Calculated properties

Formula  Space group  Case  Functional  Remark  Result  experimental value
tetragonal BiNa  No. 123  -  PBEsol  -  second-order elastic constant C$_{33}$ 51.43 GPa; second-order elastic constant C$_{44}$ 12.71 GPa; Hill-averaged Poisson ratio 0.275; polycrystalline longitudinal elastic wave velocity v$_l$ 2.819 km s⁻¹; aggregate shear-wave velocity V$_S$ 1.572 km s⁻¹; Debye temperature from elastic constants 172.0 K  Debye temperature = 140 K (tetragonal, calorimetric, low-temperature heat capacity)
rocksalt ClNa  No. 225  -  PBE  without LO-TO splitting  highest phonon wavenumber at q = 0 (without LO–TO splitting) 152 cm-1  ClNa (Fm-3m): highest zone-centre phonon = 164 cm⁻¹ (film, far-infrared transmission)
beta-Sn  -  under an applied pressure of 8 GPa  PBEsol  -  lattice constant a 5.623 angstrom; unit-cell parameter c 3.047 angstrom; crystal density 8.183 g/cm³; mean nearest-neighbor separation 2.913 angstrom; minimum distance from Sn to its nearest neighbors 2.913 angstrom; maximum first-shell bond length around tin 3.047 angstrom  Sn (white tin (β, body-centred tetragonal), I41/amd) at ambient pressure: density = 7.3 g/cm³; Sn (β-Sn, I41/amd) at ambient pressure: a = 5.83, c = 3.182 Å (polycrystal, matrix phase in melt-spun Sn-3.5Ag alloy, X-ray diffraction)
rhombohedral AlCu  No. 166  -  r2SCAN  -  basal-plane ρ$_e$-ph at room temperature 5.308 μΩ-cm; phonon-limited resistivity along the c axis at room temperature 6.094 μΩ-cm; λ$_e$-ph 0.308; electron mean free path at room temperature 15.90 nm  AlCu (C2/m): resistivity = 8.7 μΩ cm (295 K); AlCu (body-centered orthorhombic): resistivity = 11.4 μΩ cm